Calculated properties

[DFT (r2SCAN)] rhombohedral Co2Rh3 (R-3m): ρ_calc = 11.03 g/cm³, average nearest-neighbor distance = 2.552 Å, unit-cell parameter a = 2.644 Å, unit-cell parameter c = 31.82 Å, mean Co-site bond distance (CN = 12) = 2.586 Å
[DFT (PBEsol)] LaAuSn (P63mc): ρ_calc = 9.966 g/cm³, average nearest-neighbor distance = 2.921 Å, unit-cell parameter a = 4.752 Å, unit-cell parameter c = 7.746 Å, mean Sn-site bond distance (CN = 3) = 2.820 Å [measured: a = 4.738, c = 7.863 Å (LiGaGe-type hexagonal, single crystal, 296 K, single-crystal XRD)]
[DFT (r2SCAN)] orthorhombic GeBi3O7 (C2221): ρ_calc = 8.931 g/cm³, average nearest-neighbor distance = 2.079 Å, unit-cell parameter a = 7.678 Å, lattice constant b = 10.51 Å, unit-cell parameter c = 7.480 Å, mean Ge-site bond distance (CN = 6) = 1.936 Å
[DFT (PBEsol)] monoclinic Sn2CdPbSe4 (P2): ρ_calc = 7.003 g/cm³, average nearest-neighbor distance = 2.879 Å, unit-cell parameter a = 7.212 Å, lattice constant b = 8.411 Å, unit-cell parameter c = 7.214 Å, β (conventional cell) = 108.9 °
[DFT (r2SCAN)] monoclinic BiY4Te3 (P2/c): ρ_calc = 6.584 g/cm³, average nearest-neighbor distance = 3.094 Å, unit-cell parameter a = 7.599 Å, lattice constant b = 8.757 Å, unit-cell parameter c = 7.612 Å, β (conventional cell) = 109.4 °
[DFT (r2SCAN)] orthorhombic Hg2Mn2MgTe5 (Imm2): ρ_calc = 5.785 g/cm³, average nearest-neighbor distance = 2.776 Å, unit-cell parameter a = 4.589 Å, lattice constant b = 4.589 Å, unit-cell parameter c = 31.98 Å, mean Mn-site bond distance (CN = 4) = 2.749 Å
[DFT (r2SCAN)] rhombohedral HgCd7SeTe7 (R3m): ρ_calc = 5.901 g/cm³, average nearest-neighbor distance = 2.805 Å, unit-cell parameter a = 4.604 Å, unit-cell parameter c = 90.11 Å, mean Hg-site bond distance (CN = 4) = 2.836 Å
[DFT (r2SCAN)] orthorhombic Ti2Sb (Pnma): ρ_calc = 6.399 g/cm³, average nearest-neighbor distance = 2.759 Å, unit-cell parameter a = 6.981 Å, lattice constant b = 3.710 Å, unit-cell parameter c = 8.716 Å, mean Sb-site bond distance (CN = 9) = 2.815 Å
[DFT (PBEsol)] cubic Zn12FeMn3 (Im-3m): ρ_calc = 8.132 g/cm³, average nearest-neighbor distance = 2.620 Å, unit-cell parameter a = 7.432 Å, mean Zn-site bond distance (CN = 12) = 2.628 Å
[DFT (r2SCAN)] hexagonal Ga4TaZr (P6/mmm): ρ_calc = 9.149 g/cm³, average nearest-neighbor distance = 2.681 Å, unit-cell parameter a = 4.438 Å, unit-cell parameter c = 5.864 Å, mean Ta-site bond distance (CN = 14) = 2.909 Å
[DFT (PBEsol)] monoclinic Sn3Zn3S4Se2 (C2/m): ρ_calc = 5.667 g/cm³, average nearest-neighbor distance = 2.622 Å, unit-cell parameter a = 16.90 Å, lattice constant b = 3.852 Å, unit-cell parameter c = 7.776 Å, β (conventional cell) = 103.9 °
[DFT (r2SCAN)] tetragonal Re4W2Ta (I4mm): ρ_calc = 19.70 g/cm³, average nearest-neighbor distance = 2.700 Å, unit-cell parameter a = 3.141 Å, unit-cell parameter c = 22.10 Å, mean Ta-site bond distance (CN = 8) = 2.751 Å